Calculated properties

Within HISS, a (11-20) slab of Al2Ga2N3P (space group R3m, no. 160) (8.2 Å thick film) is found to have a theoretical smallest direct gap of 1.925 eV.
Within N12-SX, a (010) slab of SnPb4S5 (space group C2/m, no. 12) (4.1 Å thick film) is found to have a theoretical smallest direct gap of 2.437 eV.
Within HSEsol, Cs4TeHI (space group I4mm, no. 107) is found to have a theoretical smallest direct gap of 2.862 eV.
Within HSE03, a (11-20) slab of Pb2MgS2Se (space group P3m1, no. 156) (6.1 Å thick film) is found to have a theoretical smallest direct gap of 1.325 eV.
Within HSE12s, a sheet of PtSnMoS6 (space group P312) (1 layer) is found to have a theoretical smallest direct gap of 0.642 eV.
SrH2PbO2Br2 (space group Cm, no. 8) was studied in HSE06, where its theoretical smallest direct gap equals 4.260 eV.
A (11-20) slab of CdPb2SeTe2 (space group P3m1, no. 156) (4.4 Å thick film) was studied in HISS, where its theoretical smallest direct gap equals 2.250 eV.
Within HSEsol, a (010) slab of SnBaS3 (space group Pnma, no. 62) (7.9 Å thick film) is found to have a theoretical smallest direct gap of 2.382 eV.
Cs2Li3At5 (space group C2/m) was studied in HSEsol, where its theoretical smallest direct gap equals 3.598 eV and its hole mass (harmonic mean over directions) equals 0.761 m_e.
Within r²SCAN, a (100) slab of ordered Mg0.25Zn0.75O (space group I4/mmm, no. 139) (10.6 Å thick film) is found to have a theoretical smallest direct gap of 2.150 eV. Experiment gives Mg0.25Zn0.75O (alloy, P63mc) a band gap of 3.83 eV (film, optical absorption).
Tl5BiSe4 (space group C2/m) was studied in HSE06, where its theoretical smallest direct gap equals 1.048 eV.
A sheet of TiZr2HfS8 (space group Pm, no. 6) (N = 2 layers) was studied in r2SCAN+D3(BJ), where its theoretical smallest direct gap equals 0.947 eV.